Calculated properties

The (11-20) surface plane of La2RuSi (space group R3m) (10.4 Å slab) was studied in optB88-vdW, where its computed band-gap energy equals 0.00 eV.
Within DFT-LDA, substitutional molybdenum on the calcium site in ilmenite-type calcium stannate (sublattice concentration 1/8) (remark: doubtful: the run may have ended in a false, metastable or unconverged electronic or spin state) is found to have a total magnetization of the cell of 0.000 μB and a largest on-site spin moment of 0.000 μB.
Within r2SCAN+rVV10, a neutral indium vacancy (site 4 of 5) in AlAsIn5N5 (space group P3m1) (supercell size: 36 atoms) is found to have a computed E_LUMO − E_HOMO of 0.000 eV.
The (11-20) surface of NaYTl2Cl6 (space group R-3) (7.5 Å film) was studied in r²SCAN, where its VBM depth below vacuum equals 6.94 eV.
MgSn2O3 (space group C2/m) was studied in GGA-PBEsol, where its average volume per atom equals 16.8 Å^3/atom.
The (010) surface plane of RuSiTi (space group Pnma) (7.9 Å slab) was studied in r2SCAN+D3(BJ)+SOC, where its work function Φ equals 4.61 eV.
Within HSE, BiCSbY4 (space group Cmcm) is found to have a computed band-gap energy of 0.00 eV.
La2Ir2Au (space group P2/m) was studied in r²SCAN, where its lattice parameter a equals 4.060 Å, its lattice parameter b equals 4.029 Å, its lattice constant c equals 7.493 Å, its crystal density equals 12.10 g/cm^3, its mean nearest-neighbour distance equals 2.801 Å and its Ir–neighbour distance averaged over the 7 closest atoms equals 2.853 Å.
Within r²SCAN, the (100) surface plane of NiScSn (space group Pnma) (6.6 Å slab) is found to have a surface energy per unit area of 1.59 J/m^2.
The (010) surface of SnGe2Se2Te (space group Cmc21) (9.1 Å film) was studied in r²SCAN, where its electron affinity (EA) equals 3.76 eV.
Substitutional silicon on the carbon site (next to 6 Hf) in C5Hf2Ta4 (space group C2/m) (sublattice concentration 1/15) was studied in r2SCAN+rVV10 (remark: doubtful: it includes the strain energy of another functional's geometry), where its substitution energy E_sub equals 1.77 eV.
A (110) film of PdNi4 (about 9 Å thick ({100} on the underlying cubic axes), with Pt for the outermost Pd) was studied in GGA-PBEsol, where its mean nearest-neighbour distance equals 2.414 Å, its thickness between the outermost atoms equals 7.508 Å and its distance from a substituted site to the nearest host atom in the film equals 2.616 Å.
The (101) surface of Zr4NiBi2 (space group I4/mcm) (9.2 Å film) was studied in HSE, where its work function Φ equals 3.46 eV.
Substitutional tellurium on the iodine site in IORb3 (space group Pm-3m) (sublattice concentration 1/7) was studied in r2SCAN+D4, where its total magnetization of the cell equals 1 μB and its largest on-site spin moment equals 0.217 μB.
Al substituting for Ru in B2 TiRu (space group Pm-3m) (1 in 16) was studied in r2SCAN+SOC, where its electronic density of states near the Fermi level (within about 0.4 eV) equals 0.307 states/eV per atom.
Ge2PdSr2 (space group C2/m) was studied in SevenNet-l3i5 (machine-learned potential), where its formation energy from the elements equals -0.68 eV/atom.
The (110) surface plane of Al2TiV (space group P4/mmm) (7.7 Å slab) was studied in HSEsol, where its work function Φ equals 4.22 eV.
The (100) surface of KBiO2 (space group C2/c) (9.6 Å film) was studied in HSE, where its mean nearest-neighbour distance equals 2.205 Å, its extent of the slab's atomic coordinates along the surface normal equals 8.587 Å and its minimum nearest-neighbour distance equals 2.048 Å.
ErRu2Sn (space group I4/mmm) was studied in HSE12s, where its average volume per atom equals 17.3 Å^3/atom.
The (100) surface of Ga6PAs5 (space group C2) (17.9 Å film) was studied in HSE, where its surface energy per unit area equals 0.67 J/m^2.
Within HSE, the (111) surface plane of L12 Pd3Y (space group Pm-3m) (9.4 Å slab) (remark: doubtful: it includes the strain energy of another functional's geometry) is found to have a surface energy per unit area of 1.42 J/m^2.
When bulk GaInS3 (P61) is measured, the band gap is 2.73 eV (imaging spectroscopic ellipsometry). A two-dimensional crystal of GaInS3 (space group Cmc21) (2-layer) was studied in HSE06+D3(BJ), where its computed band-gap energy equals 3.03 eV.
ordered Sr1.5Ca1.5V2O7 (space group Cmmm) was studied in GGA-PBEsol, where its computed band-gap energy equals 0.00 eV.
Experiment gives undoped MgMoO4 (C2/m) a band gap of 4.97 eV (single crystal, optical absorption edge). A neutral Cu interstitial in MgMoO4 (space group Cmcm) (36-atom cell) was studied in DD-r2SCANH (remark: doubtful), where its computed largest eigenvalue gap in the neighborhood of the Fermi level equals 3.371 eV.